With r2SCAN+SOC, we obtain for K₂PbI₄ (C2/m, #12) (remark: doubtful: it includes the strain energy of another functional's geometry) an enthalpy of formation of -1.37 eV atom⁻¹. Calculations on Pb2ZnO3 (Immm) with DFT (LDA) yield a hole effective mass (harmonic mean over directions) of 0.261 m_e. Calculations on Zn₂SeTe (R3m, #160) with PET-OMAD-S (machine-learned potential) yield a cell volume per atom of 25.2 Å3/atom. With DFT (LDA), we obtain for SrMgSn₃ (I4̄m2, #119) an electronic DOS in a window of about ±0.2 eV centered on the Fermi energy of 0.486 states/eV per atom. With r2SCAN+SOC, we obtain for Al₃GaC₂O₂ (Fmm2, #42) (uniaxial strain ∥ [010]: +0.8%) a computed electronic band gap of 1.44 eV. Calculations on KAgO₂ (C2/c, #15) with DFT-r2SCAN yield an enthalpy of formation of -0.76 eV atom⁻¹. With optB86b-vdW, we obtain for Ni₂Pt (P3̄m1, #164) a magnetization M of 0.54 μB per atom. With DFT-PBEsol, we obtain for Ca₂YZn₃ (P4/mmm, #123) (remark: doubtful) a Drude plasma energy ħω_p along the c axis of 4.080 eV. Calculations on Mg₂GeSiN₄ (I4̄, #82) with DFT-r2SCAN yield a computed minimum direct energy gap of 4.157 eV. Calculations on Ta₆CN₅ (Amm2, #38) with DFT-PBEsol yield a wavenumber of the lowest-lying optical phonon at the Brillouin zone centre (negative if imaginary) of 139.4 1/cm, a λ of 0.241 and a mean free path of electrons at 300 K of 15.17 nm. With SCAN+rVV10, we obtain for Ca₄SeSF₄ (C2/m, #12) a cell volume per atom of 17.7 Å3/atom. Calculations on W₂S (P4/nmm, #129) with M06-SX yield an electronic DOS in a window of about ±0.2 eV centered on the Fermi energy of 0.354 states/eV per atom. With r2SCAN+D4, we obtain for Cu₃PS₄ (I4̄2m, #121) a computed minimum direct energy gap of 1.374 eV. Calculations on LiNbOsPb (F4̄3m, #216) with DFT-PBEsol (remark: without LO-TO splitting) yield a highest Γ-point phonon frequency of 384 1/cm. Calculations on Mn₂FeSn (F4̄3m, #216) with DFT-r2SCAN yield a magnetization M of 2.32 μB per atom. Experiment gives Mn2FeSn (alloy, P63/mmc) a saturation moment per atom of 1.045 μB (5 K, neutron powder diffraction). With r2SCAN+rVV10+SOC, we obtain for Cs2HgClBr3 (Immm) (-1% biaxial strain in the (100) plane) an E_strain of 0.935 meV/atom and an avg. in-plane stress (+ = tension) of -0.409 GPa.